Formula	Symmetry	Case	Theory	Remark	Result	expt.
TiC on nitride planes Al·Al·Al·Al·Al·Al·Al·Al·Al·Al·Al·Al·Al·Al on GaN at −0.4% strain, In in channel plane 2	-	-	LDA	planes in order from the GaN	sheet carrier density 26.9 10¹²/cm²; average barrier height 2.25 eV; minimum nitride-plane buckling Δz_min 0.55 Å; depth of the channel electron gas 3.43 Å; sub-band separation 0.893 eV	-
rhombohedral NaBiCl6	R-3, No. 148	-	vdW-DF3-opt2	-	E_form -1.00 eV per atom	-
rhombohedral KPrTe2	R-3m, No. 166	-	r2SCAN+rVV10	-	atomic volume 37.5 Å^3/atom	volume 37.21 Å³/atom (diffraction)
beryllium-doped CuGaSe2 with a dopant concentration of 10^19.6 cm⁻³, grown at 950 °C with anion and copper shares of 1 and 1 respectively	-	-	HSE (33% exact exchange) defect energies with mass action	-	log₁₀ of the free-hole density nh in cm⁻³ 19.82; supersaturation in energy terms -0.293 eV	-
rhombohedral Sr6YSc(BO3)6	R-3, No. 148	-	r²SCAN	-	atomic volume 12.6 Å^3/atom	volume 12.62 Å³/atom (diffraction)
(221) CsCl-type MgAu surface	-	-	r²SCAN	-	surface energy 1.03 J m-2	-
orthorhombic KYb3Si5	Cmcm, No. 63	nonmagnetic calculation	r2SCAN+rVV10	-	atomic volume 22.2 Å^3/atom	-
TlBiTe2	R-3m	(0001) surface	r²SCAN	-	surface energy 0.19 J m-2	-